PET-OMat-S+D3(BJ) (machine-learned potential) run on SnTiS3Se (P3m1, trigonal) (remark: without LO-TO splitting) finished: highest zone-center phonon = 366 cm-1
DFT-PBEsol run on δ-titanium mononitride, -1% [001] uniaxial strain (remark: without LO-TO splitting) finished: highest zone-center phonon = 565 cm-1
DFT-PBEsol run on hawleyite (cadmium(II) sulfide) (remark: without LO-TO splitting) finished: highest zone-center phonon = 234 cm-1 [experiment: CdS (F-43m): highest zone-centre phonon 246 cm⁻¹ (film, 4.1 nm, 100 K, in situ resonant Raman)]
DFT-PBEsol run on Al3PAsSb (Cm, monoclinic) (remark: without LO-TO splitting) finished: highest zone-center phonon = 413 cm-1
PET-OMat-S (machine-learned potential) run on SiTeO4 (Cmmm) (remark: without LO-TO splitting) finished: highest zone-center phonon = 723 cm-1
DFT-PBEsol run on GeC5 (P3m1, trigonal), -1.2% (0001) biaxial strain (remark: without LO-TO splitting) finished: highest zone-center phonon = 1246 cm-1
MACE-MPA-0+D3(BJ) (machine-learned potential) run on SnSiO4 (P-3m1) (remark: without LO-TO splitting) finished: highest zone-center phonon = 1099 cm-1
rVV10 run on ordered PbS0.5Te0.25Se0.25 (Pm, monoclinic) (remark: without LO-TO splitting) finished: highest zone-center phonon = 212 cm-1
DFT-PBEsol run on In3AlGa2P6 (P31m), -2% biaxial strain in the (0001) plane (remark: without LO-TO splitting) finished: highest zone-center phonon = 419 cm-1
revPBE run on halite (table salt), -1% [001] uniaxial strain (remark: without LO-TO splitting) finished: highest zone-center phonon = 144 cm-1 [experiment: NaCl (Fm-3m): highest zone-centre phonon 164 cm⁻¹ (film, far-infrared transmission)]
DFT-PBEsol run on Al6P5As (P3m1, trigonal), +2% biaxial strain parallel to (0001), zero out-of-plane strain (remark: without LO-TO splitting) finished: highest zone-center phonon = 456 cm-1
DFT-PBEsol run on vacancy-ordered double perovskite rubidium hexachlorostannate (Fm-3m, cubic), -1.5% [110] uniaxial strain (remark: without LO-TO splitting) finished: highest zone-center phonon = 303 cm-1 [experiment: unstrained Rb2SnCl6 (Fm-3m): highest zone-centre phonon 318.2 cm⁻¹ (single crystal, 295 K, Raman)]
DFT-PBEsol run on Ga2InN3 (C222, orthorhombic) (remark: without LO-TO splitting) finished: highest zone-center phonon = 646 cm-1
DFT-PBE run on ordered Zr0.5Hf0.5N (P4/mmm, tetragonal) (remark: without LO-TO splitting) finished: highest zone-center phonon = 495 cm-1
PET-OMat-S (machine-learned potential) run on neodymium monoselenide (Fm-3m, cubic), constrained to the NdTe lattice (remark: without LO-TO splitting) finished: highest zone-center phonon = 115 cm-1
revPBE run on stannic oxide (P42/nmc, tetragonal) (remark: without LO-TO splitting) finished: highest zone-center phonon = 680 cm-1 [experiment: SnO2 (rutile, P42/mnm): highest zone-centre phonon 782 cm⁻¹ (single crystal, B2g)]